r2SCAN gives Ra2CmTaO6 [Fm-3m] a Cm local moment mCm of 6.35 μ_B.
r²SCAN+U gives LiSrCeCl6 [P-31c] a magnetic moment on the cerium atom of 0.99 μ_B.
r2SCAN gives Co4Ni [Immm] a magnetic moment on the nickel atom of 0.76 μ_B.
r2SCAN predicts that K3Sr2NpO6 [C2/m] has a magnetic moment on the neptunium atom of 1.85 μ_B.
r2SCAN gives Fe4CoSiB2 [I4/mcm] a magnetic moment on the iron atom of 2.27 μ_B, a magnetic moment on the cobalt atom of 1.50 μ_B, a magnetic moment on the silicon atom of -0.10 μ_B and a magnetic moment on the boron atom of -0.10 μ_B.
r2SCAN gives Ba2SrCa6 [C2/m] a magnetic moment on the strontium atom of 0.09 μ_B.
r2SCAN predicts that Na4Mn3NbS8 [R-3m] has a magnetic moment on the manganese atom of 4.11 μ_B and a magnetic moment on the niobium atom of 0.40 μ_B.
r2SCAN predicts that ScHfZnAl [P4mm] has a magnetic moment on the scandium atom of 0.11 μ_B.
r²SCAN+rVV10 predicts that C14H13CoNO7 [P-1] has a magnetic moment on the cobalt atom of 2.59 μ_B.
r2SCAN gives K3Sr3OsO8 [R-3m] a magnetic moment on the osmium atom of 0.44 μ_B.
r2SCAN gives L12 CoNi3 [Pm-3m] a magnetic moment on the cobalt atom of 2.08 μ_B and a magnetic moment on the nickel atom of 0.79 μ_B. When CoNi3 (alloy, Fm-3m) is measured, the ordered moment is 1.9 μB (for Co, neutron diffuse scattering). When CoNi3 (Fm-3m) is measured, the ordered moment is 0.6 μB (for Ni, neutron diffraction).
r²SCAN+rVV10 predicts that Tl3Cr2NpSe6 [C2/m] has a magnetic moment on the chromium atom of 3.07 μ_B and a magnetic moment on the neptunium atom of 3.54 μ_B.
r2SCAN predicts that Mn2CoPd9 [P4/mmm] has a magnetic moment on the manganese atom of 4.16 μ_B and a magnetic moment on the cobalt atom of 2.35 μ_B.
r2SCAN predicts that Tl2CoCr2Se6 [C2/m] has a magnetic moment on the cobalt atom of 0.09 μ_B and a magnetic moment on the chromium atom of 2.86 μ_B.
r2SCAN gives NaEuP4O12 [P21/c] a magnetic moment on the europium atom of 5.95 μ_B.
r2SCAN gives PtV3O9 [C2/c] a magnetic moment on the platinum atom of 0.22 μ_B.
r²SCAN+U predicts that Ni3Sn2V(PO4)6 [R3] has a magnetic moment on the vanadium atom of 0.82 μ_B.
r2SCAN predicts that K2CeCuF8 [P-1] has a magnetic moment on the copper atom of 0.73 μ_B.
r2SCAN gives CoPtAl2 [P4/mmm] a magnetic moment on the cobalt atom of 1.02 μ_B and a magnetic moment on the platinum atom of 0.05 μ_B.
r²SCAN+rVV10 gives Cs2LiGdCl6 [Fm-3m] a magnetic moment on the gadolinium atom of 6.94 μ_B.
r2SCAN gives MnCoPt6 [C2/m] a magnetic moment on the manganese atom of 4.04 μ_B and a magnetic moment on the cobalt atom of 2.31 μ_B.
r2SCAN predicts that ScCoSn2 [Cmcm] has a magnetic moment on the cobalt atom of 0.47 μ_B.
r2SCAN gives EuCo2P2 [I4/mmm] a magnetic moment on the europium atom of 6.73 μ_B and a magnetic moment on the cobalt atom of 0.64 μ_B. As measured, it has an ordered moment of 6.9 μB (for Eu, give or take 0.1, at 15 K, by neutron diffraction, on a single crystal).
r²SCAN+U predicts that Li2Ni(PO4)2 [Cm] has a magnetic moment on the nickel atom of 1.83 μ_B.
r²SCAN+rVV10 gives Rb2CuFeSe4 [Fddd] a magnetic moment on the copper atom of -0.11 μ_B and a magnetic moment on the iron atom of 2.97 μ_B.
r2SCAN predicts that KAm(SO4)2 [P-1] has a magnetic moment on the americium atom of 5.53 μ_B.
r2SCAN gives EuUO4 [R-3m] a magnetic moment on the europium atom of 6.23 μ_B and a magnetic moment on the uranium atom of 0.63 μ_B.
r2SCAN gives Hf2Fe5GeB2 [P4/mbm] a magnetic moment on the hafnium atom of -0.07 μ_B and a magnetic moment on the boron atom of -0.04 μ_B.
r2SCAN gives La2MgCo5B2 [P4/mbm] a magnetic moment on the lanthanum atom of -0.04 μ_B.
r2SCAN gives Ba4GaSi3 [Pmm2] a magnetic moment on the gallium atom of 0.05 μ_B.
r²SCAN+U+rVV10 predicts that TlNiCoCl6 [P312] has a magnetic moment on the nickel atom of 1.67 μ_B and a magnetic moment on the chlorine atom of 0.04 μ_B.
r2SCAN gives Ti4CoNi [F-43m] a magnetic moment on the cobalt atom of -0.12 μ_B and a magnetic moment on the nickel atom of 0.11 μ_B.